Q: What does HSE06@PBE give for InGa2AlO6 (space group Cm) (+0.5% biaxial strain in the (001) plane)?
A: The calculated smallest direct gap is 4.155 eV.

Task: estimate the optB88-vdW result for PdAs2 (space group C2/c).
Answer: calculated smallest direct gap 0.456 eV

Q: What does GW (G0W0@LDA) give for cubic SrTiO3 (space group Pm-3m) (+1.2% uniaxial strain along [111])?
A: The calculated smallest direct gap is 3.768 eV.
When unstrained SrTiO3 (cubic perovskite, Pm-3m) is measured, the smallest direct gap is 3.77 eV (single crystal, 300 K, spectroscopic ellipsometry).

Q: What does rev-vdW-DF2 give for Li5F3Cl2 (space group R-3m) (at 1.5 GPa)?
A: The calculated smallest direct gap is 4.662 eV.

Task: estimate the HSE06@PBE result for AlAs2Ga2Sb (space group Cm, monoclinic) (-1% biaxial strain parallel to (001)).
Answer: calculated smallest direct gap 1.300 eV

Q: What does optB88-vdW give for the barium hafnium titanium oxide Ba3HfTi2O9 (space group P4/mmm, tetragonal) (+2% uniaxial strain parallel to [001])?
A: The calculated smallest direct gap is 1.918 eV.

Q: What does GLLB-SC give for hafnium zirconate (space group P-4m2, tetragonal)?
A: The calculated smallest direct gap is 7.514 eV.

Q: What does HSE06@PBE give for the magnesium zinc oxide MgZn2O3 (space group P3m1, trigonal)?
A: The calculated smallest direct gap is 2.991 eV.
When MgZn2O3 (alloy, P63mc) is measured, the band gap is 3.99 eV (film, optical transmission).